Simulation summary

DFT-r2SCAN run on Zr₂Si in I4/mcm, +1.2% uniaxial strain along [110] finished: volume = 19.5 Å³ per atom [experiment: unstrained Zr2Si (I4/mcm): volume = 19.29 Å³/atom (diffraction)]
DFT-PBEsol run on AuAgCaGeS₄ in C2 finished: volume = 22.0 Å³ per atom
SevenNet-l3i5 (machine-learned potential) run on PtTiO₄ in Imm2 finished: volume = 11.1 Å³ per atom
DFT-r2SCAN run on PtNi3Ge4 in Pm, +1.5% uniaxial strain along [010] finished: volume = 14.2 Å³ per atom
MS1 run on trigonal BaSi₂ in P3̄m1, +1.5% biaxial strain in the (11-20) plane finished: volume = 26.3 Å³ per atom [experiment: unstrained BaSi2 (P-3m1): volume = 25.20 Å³/atom (diffraction)]
PET-MAD-S 1.6 (machine-learned potential) run on Pd₂As in Cmc2₁, -2.4% biaxial strain in the (001) plane finished: volume = 15.3 Å³ per atom [experiment: unstrained Pd2As (Cmc21): volume = 14.98 Å³/atom (diffraction)]
DFT-r2SCAN run on MoCl₃ in Pm3̄m finished: volume = 27.2 Å³ per atom [experiment: MoCl3 (C2/c): volume = 22.32 Å³/atom (diffraction)]
DFT-HSE06 run on CdCu₂O₄ in I4₁/a, +3% biaxial strain in the (001) plane finished: volume = 11.2 Å³ per atom
DFT-r2SCAN run on Pd₃NiFe₁₂ in Pm3̄m finished: volume = 12.6 Å³ per atom
DFT-PBEsol run on AgCuGa2Te3Se in Cm finished: volume = 26.9 Å³ per atom
PET-OMAD-S+D3(BJ) (machine-learned potential) run on SnSr₂O₄ in P4₂/ncm, -0.5% uniaxial strain along [001] finished: volume = 14.4 Å³ per atom
LAK run on BaAl2Sn2O8 in P-3 finished: volume = 17.5 Å³ per atom
DFT-PBEsol run on Ag3TeSe4 in Cmmm, -0.5% uniaxial strain along [001] finished: volume = 21.2 Å³ per atom
DFT-r2SCAN run on BiNbO4 in Cmc21, -2% uniaxial strain along [010] finished: volume = 13.7 Å³ per atom [experiment: unstrained BiNbO4 (P-1): volume = 13.55 Å³/atom (diffraction)]
MACE-MPA-0 (machine-learned potential) run on Mn2Cu3 in I4/mmm (remark: not the ground state) finished: volume = 13.1 Å³ per atom
DFT-r2SCAN run on ZnBe₂BaB₂O₆F₂ in P3̄, at 4 GPa finished: volume = 9.7 Å³ per atom
DFT-r2SCAN run on Sc₄S₃ in Cmmm, -4.5% biaxial strain in the (001) plane finished: volume = 18.2 Å³ per atom
Stillinger-Weber (force field) run on ordered ZnTe₀.₂₅S₀.₂₅Se₀.₅ in P1 finished: volume = 23.6 Å³ per atom
DFT-r2SCAN run on MoHf₅C₆ in C2/m finished: volume = 12.0 Å³ per atom
DFT (LDA) run on C23H12F3NO6S4 in P-1, at 2 GPa (remark: doubtful: the cell isn't fully relaxed) finished: volume = 9.4 Å³ per atom [experiment: C23H12F3NO6S4 (P-1) at ambient pressure: volume = 12.19 Å³/atom (300 K, diffraction)]
PET-OMat-S (machine-learned potential) run on BiGaKH in P3m1 finished: volume = 27.3 Å³ per atom
MACE-MPA-0 (machine-learned potential) run on Tl4SeS in R-3m finished: volume = 34.7 Å³ per atom
DFT-r2SCAN run on ordered Hg₀.₂₅Zn₀.₇₅S in P3m1 finished: volume = 21.0 Å³ per atom
PET-OMat-S (machine-learned potential) run on Ta4Rh5P5 in I-4, at 4 GPa finished: volume = 17.3 Å³ per atom
PET-OMAD-S (machine-learned potential) run on InBa₂ in P6̄2m finished: volume = 43.5 Å³ per atom
DFT-PBEsol run on Ni₄HfMg in F4̄3m, -2.4% biaxial strain in the (001) plane finished: volume = 12.5 Å³ per atom
r2SCAN+D3(BJ) run on orthorhombic MoF₆, +1.5% uniaxial strain along [001] (remark: doubtful: the pseudopotential, basis or grid may have caused an error) finished: volume = 13.6 Å³ per atom [experiment: unstrained MoF6 (Pnma): volume = 14.21 Å³/atom (diffraction)]
HSE06+D3 run on ordered Bi₂Te₂Se₀.₅S₀.₅ in P2/m, -2.25% uniaxial strain along [010] finished: volume = 31.8 Å³ per atom
r2SCAN+SOC run on InMgCu₂Ag₂Sc₂ in P4̄m2 finished: volume = 17.6 Å³ per atom
DFT-r2SCAN run on La2AsTe in Cmme finished: volume = 32.0 Å³ per atom
DFT-r2SCAN run on PtIr₅ in P4/mmm finished: volume = 14.5 Å³ per atom
vdW-DF3-opt1 run on InCaI₃ in P2₁/m finished: volume = 39.7 Å³ per atom